First-principles data

PET-OMAD-S (machine-learned potential) run on Ti3Pt2CuAl6 (Imm2) (remark: without LO-TO splitting) finished: ω_max(Γ) = 349 cm⁻¹
SevenNet-l3i5 (machine-learned potential) run on Mg2HgZnO4 (P4mm) (remark: without LO-TO splitting) finished: ω_max(Γ) = 542 cm⁻¹
PBE+D3(BJ) run on ZrS₂ (P3̄m1) (remark: without LO-TO splitting) finished: ω_max(Γ) = 324 cm⁻¹ [experimental value: highest zone-centre phonon = 334 cm⁻¹ (1T trigonal, 300 K, micro-Raman spectroscopy)]
PET-OMat-S (machine-learned potential) run on SiGe (P6̄m2), (101̄0)-plane biaxial strain: -1% (remark: without LO-TO splitting) finished: ω_max(Γ) = 459 cm⁻¹ [experimental value: Si0.5Ge0.5 (diamond-type random alloy, Fd-3m): highest zone-centre phonon = 490 cm⁻¹ (film, 300 K, Raman scattering)]
optB88-vdW run on LiBaF3 (Pm-3m), +4.5% shear strain between [110] and [001] (remark: without LO-TO splitting) finished: ω_max(Γ) = 375 cm⁻¹
r²SCAN run on MgZnO2 (P-3m1) (remark: without LO-TO splitting) finished: ω_max(Γ) = 666 cm⁻¹
LAK run on rock-salt CsCl, at a pressure of 3 GPa (remark: without LO-TO splitting) finished: ω_max(Γ) = 148 cm⁻¹ [experimental value: CsCl (Pm-3m): highest zone-centre phonon = 101 cm⁻¹ (film, far-infrared transmission)]
PBE run on RuMnTi₂ (P4/mmm) (remark: without LO-TO splitting) finished: ω_max(Γ) = 336 cm⁻¹
PET-MAD-S 1.6 (machine-learned potential) run on Mo₃NbC₂N₂ (Pmm2) (remark: without LO-TO splitting) finished: ω_max(Γ) = 630 cm⁻¹
PET-OMat-S (machine-learned potential) run on AlPtTa₆ (Pm3̄) (remark: without LO-TO splitting) finished: ω_max(Γ) = 284 cm⁻¹
PBE run on GaB2As3 (Imm2), +0.5% biaxial strain in the (001) plane (remark: without LO-TO splitting) finished: ω_max(Γ) = 621 cm⁻¹
PET-OMat-S+D3(BJ) (machine-learned potential) run on B₂Al₃As₄Sb (Cm) (remark: without LO-TO splitting) finished: ω_max(Γ) = 666 cm⁻¹
LDA run on rhombohedral graphite (C) (R3̄m) (remark: without LO-TO splitting) finished: ω_max(Γ) = 1599 cm⁻¹ [experimental value: C (diamond, Fd-3m): highest zone-centre phonon = 1332 cm⁻¹ (single crystal, T2g, Raman)]
PET-OMat-S (machine-learned potential) run on chalcopyrite InAgSe₂, +2% (001) biaxial strain, out-of-plane dimension fixed (remark: without LO-TO splitting) finished: ω_max(Γ) = 181 cm⁻¹ [experimental value: unstrained InAgSe2 (I-42d): highest zone-centre phonon = 219 cm⁻¹ (single crystal, polarised far-infrared reflectivity at room temperature)]
PET-OMat-S (machine-learned potential) run on NiPdPtFe (Pmmm) (remark: without LO-TO splitting) finished: ω_max(Γ) = 224 cm⁻¹
MACE-MPA-0 (machine-learned potential) run on Ir₅Pt₃Si₄ (P3m1) (remark: without LO-TO splitting) finished: ω_max(Γ) = 358 cm⁻¹
MS2 run on NaCl-type GaAs (remark: without LO-TO splitting) finished: ω_max(Γ) = 161 cm⁻¹ [experimental value: GaAs (F-43m): highest zone-centre phonon = 269 cm⁻¹ (far-infrared ellipsometry)]
EAM (force field) run on Cu₅Pt (P3̄m1) (remark: without LO-TO splitting) finished: ω_max(Γ) = 272 cm⁻¹
PBEsol run on AlInN₂ (P3m1), (112̄0)-plane biaxial strain: +1% (remark: without LO-TO splitting) finished: ω_max(Γ) = 691 cm⁻¹
PET-OMat-S (machine-learned potential) run on SnSiC₂ (R3m) (remark: without LO-TO splitting) finished: ω_max(Γ) = 783 cm⁻¹
PET-OMat-S (machine-learned potential) run on AlNiCo (I4mm) (remark: without LO-TO splitting) finished: ω_max(Γ) = 325 cm⁻¹
PET-OMat-S (machine-learned potential) run on B2 LaAg (remark: without LO-TO splitting) finished: ω_max(Γ) = 95 cm⁻¹
PBEsol run on In₃PAsSb (Imm2) (remark: without LO-TO splitting) finished: ω_max(Γ) = 284 cm⁻¹
PBE run on AlIn₂As₃ (I4̄m2), -3.6% (110) biaxial strain, out-of-plane dimension fixed (remark: without LO-TO splitting) finished: ω_max(Γ) = 353 cm⁻¹
PBE run on WIn₂O₆ (P4₂/mnm), +2% (001) biaxial strain, out-of-plane dimension fixed (remark: without LO-TO splitting) finished: ω_max(Γ) = 765 cm⁻¹
PBE+D3(BJ) run on Mo2S3Te (P3m1) (remark: without LO-TO splitting) finished: ω_max(Γ) = 451 cm⁻¹
LDA run on hexagonal BN, ε_[112̄0] = -0.8%, uniaxial (remark: without LO-TO splitting) finished: ω_max(Γ) = 1445 cm⁻¹ [experimental value: unstrained BN (hexagonal, P63/mmc): highest zone-centre phonon = 1370 cm⁻¹ (Lorentz oscillator parameters from literature infrared data)]
LDA run on alpha-Ti (P6₃/mmc), ε_[0001] = +0.75%, uniaxial (remark: without LO-TO splitting) finished: ω_max(Γ) = 203 cm⁻¹
WC run on GaInAsSb (Pmm2) (remark: without LO-TO splitting) finished: ω_max(Γ) = 226 cm⁻¹
PBE run on TiHfY₂O₇ (Cm) (remark: without LO-TO splitting) finished: ω_max(Γ) = 831 cm⁻¹
MACE-MPA-0 (machine-learned potential) run on AgAuSb (P4/nmm) (remark: without LO-TO splitting) finished: ω_max(Γ) = 131 cm⁻¹
PBE run on wurtzite LiCl, ε_[0001] = -0.8%, uniaxial (remark: without LO-TO splitting) finished: ω_max(Γ) = 360 cm⁻¹ [experimental value: LiCl (Fm-3m): highest zone-centre phonon = 201 cm⁻¹ (film, far-infrared transmission)]